DFT results

r2SCANh gives Li4SnSiS6 [P1] (+4.5% uniaxial strain along [100]) a calculated min. direct gap of 3.462 eV and a median energy of optical transitions of 7.788 eV.
r2SCAN+rVV10 gives C6Cl4S6Fe2 [C2/m] (at 2 GPa) a cell parameter a of 12.12 angstrom, a lattice constant b of 7.643 angstrom, a lattice parameter c of 8.692 angstrom, a calculated density of 2.170 g/cc, an average nearest-neighbor distance ⟨d<sub>NN</sub>⟩ of 1.725 angstrom and a Fe-site bond length averaged over the 3 nearest neighbours of 1.743 angstrom.
SevenNet-l3i5 (machine-learned potential) predicts that CaLaPd<sub>2</sub>As<sub>2</sub> [P-3m1] (biaxially strained by -0.75% in the (0001) plane) has a volume per atom of 22.0 Å^3/atom.
DFT-PBEsol predicts that Fe<sub>6</sub>CoPt<sub>2</sub>Ni<sub>3</sub> [P4mm] has a D(E) averaged from about 0.4 eV below to about 0.4 eV above E<sub>F</sub> of 0.908 states/eV per atom, a spin polarization near E<sub>F</sub> of -48.86 % and a maximum local spin moment of 2.765 Bohr magnetons.
MACE-MPA-0 (machine-learned potential) predicts that cubic GeTiO<sub>3</sub> has an aggregate compressional wave velocity V<sub>P</sub> of 7.061 km/s, an isotropic aggregate V<sub>S</sub> of 3.551 km/s and a Debye temperature from elastic wave velocities of 521.2 K.
HSEsol gives CH<sub>5</sub>NSe<sub>2</sub> [Pc] (under an applied pressure of 4 GPa) a calculated bandgap of 1.41 eV.
DD-r2SCANH gives Cd<sub>3</sub>GeS<sub>3</sub>Te [Amm2] a calculated bandgap of 1.65 eV.
r2SCAN+rVV10 predicts that AuNCO [Pm] has a volume per atom of 14.0 Å^3/atom.
DFT-PBEsol gives Ba<sub>2</sub>Pt<sub>2</sub>Pd<sub>2</sub>Sb<sub>3</sub> [I-4m2] an incompressibility of 86 GPa.
evGW@r2SCAN gives CuHg2AlTe4 [Pmn21] (-3% uniaxial strain along [100]) an E<sub>onset</sub> (α = 10 μm⁻¹) of 1.934 eV, a reflectance R at λ = 589 nm of 37.29 %, a refractive index at 589 nm of 3.930, an absorption index k at 589 nm of 0.874, a refractive index at 193 nm of 1.556 and an absorption index k at 193 nm of 2.085.
DFT-PBEsol predicts that pyrochlore Y<sub>2</sub>Mo<sub>2</sub>O<sub>7</sub> (biaxially strained by +2% in the (001) plane) has a D(E) averaged from about 0.4 eV below to about 0.4 eV above E<sub>F</sub> of 0.309 states/eV per atom, a spin polarization near E<sub>F</sub> of 83.37 %, a maximum local spin moment of 1.690 Bohr magnetons, a strain-induced change in total energy of 9.655 meV/atom and an average of the two in-plane principal stresses (tension taken as positive) of 6.553 GPa.
PBEsol+U gives Cs2WBr6 [Fm-3m] a volume per atom of 32.6 Å^3/atom. Experiment gives it a volume of 34.34 Å³/atom (diffraction).
GW (G0W0 from r2SCAN) gives SbO<sub>2</sub> (antimony tetroxide) [C2/c] (at the lattice parameters of BiO<sub>2</sub>) a calculated min. direct gap of 3.184 eV. Experimentally, unstrained SbO2 (Pna21) has a band gap of 3.26 eV (powder, UV-vis absorption at room temperature).
DFT-r2SCAN gives In<sub>3</sub>TiSn<sub>2</sub>O<sub>6</sub> [C2/m] a volume per atom of 15.0 Å^3/atom.
DFT-PBEsol predicts that Cr3Fe5 [Cmmm] (-1% biaxial strain in the (001) plane) (remark: doubtful) has a D(E) averaged from about 0.2 eV below to about 0.2 eV above E<sub>F</sub> of 1.093 states/eV per atom, a spin polarization near E<sub>F</sub> of -19.80 %, a maximum local spin moment of 0.881 Bohr magnetons, a strain-induced change in total energy of 2.208 meV/atom and an average of the two in-plane principal stresses (tension taken as positive) of -3.272 GPa.
r2SCAN-L gives RuSn2 [I4/mcm] a ΔH<sub>f</sub> of -0.08 eV per atom.
r2SCAN+D3(BJ) predicts that MoNbS4 [Pmma] has a volume per atom of 18.7 Å^3/atom.
DFT-HSE06 predicts that Pb<sub>2</sub>Ga<sub>2</sub>O<sub>5</sub> [Immm] has a calculated bandgap of 2.90 eV.
r2SCAN+rVV10 predicts that HfSnPt<sub>2</sub>S<sub>8</sub> [P2/m] has a calculated density of 6.264 g/cc, an average nearest-neighbor distance ⟨d<sub>NN</sub>⟩ of 2.431 angstrom, a cell parameter a of 6.109 angstrom, a lattice constant b of 3.603 angstrom, a lattice parameter c of 11.37 angstrom and a β angle of the conventional unit cell of 90.32 degrees.
DFT-r2SCAN gives LaSO [Cmce] (biaxially strained by -1.2% in the (010) plane) an effective mass of electrons of 0.67 m₀.
rev-vdW-DF2 predicts that TeSe<sub>2</sub> [R-3m] has a volume per atom of 27.4 Å^3/atom.
DFT-PBEsol gives UGe<sub>2</sub> (uranium digermanide) [Cmmm] (biaxially strained by +3% in the (100) plane) a magnetic moment per atom of 0.60 Bohr magnetons per atom. Measurements on unstrained UGe2 (Cmmm) find a saturation moment per atom of 0.467 μB.
PET-MAD-S 1.6 (machine-learned potential) gives MgSnF6 [P312] a ΔH<sub>f</sub> of -3.17 eV per atom.
AM05 predicts that Fe<sub>2</sub>ZrSi<sub>2</sub> [I4/mmm] has a D(E) averaged from about 0.2 eV below to about 0.2 eV above E<sub>F</sub> of 0.812 states/eV per atom.